compound; symmetry; case; functional; result; experiment
tetragonal SnO; -; -; r2SCAN; average volume per atom 17.9 Å³ per atom; volume = 17.48 Å³/atom (diffraction)
Ba6Cd2As2S5; R-3m; -; r2SCAN; "crystallographic density D_x 4.80 g/cm³; decomposition energy (negative if stable) 1 meV atom⁻¹; E_coh per atom 4.21 eV per atom"; -
Zn4In; Cmcm; -; r2SCAN; net magnetization 0.00 μ_B/atom; -
YGG (Y3Ga5O12); -; -; r2SCANh; net magnetization 0.00 μ_B/atom; -
Mn4Fe3Ga2; P-1; -; r2SCAN; average volume per atom 13.4 Å³ per atom; -
LaAl2; P6/mmm; vacancy: Al; r2SCAN, with the LDA for the positron, unrelaxed; aluminum vacancy positron lifetime 260 ps; -
Sb8Te9; R-3m; -; r2SCAN+rVV10; net magnetization 0.00 μ_B/atom; -
Mg27Te23S4; F-43m; -; r2SCAN+rVV10; computed bandgap energy 2.60 eV; -
ZrNi3Zn9; C2/m; (0 0 1) facet, spin polarization neglected; r2SCAN; work function 4.18 eV; -
LaNbO4; P2/c; (0 1 0) facet; r2SCAN+rVV10; "IE (semilocal DFT) 7.11 eV; CBM depth below vacuum (semi-local functional) 3.24 eV"; -
Ba2Pt9Si5Sb; C2; -; PBEsol; "crystallographic density D_x 11.23 g/cm³; decomposition energy (negative if stable) 82 meV atom⁻¹; electronic density of states at the Fermi level N(E_F) 0.23 per eV per atom"; -
RbThS2; R-3m; (10-17) facet; r2SCAN; work function 1.42 eV; -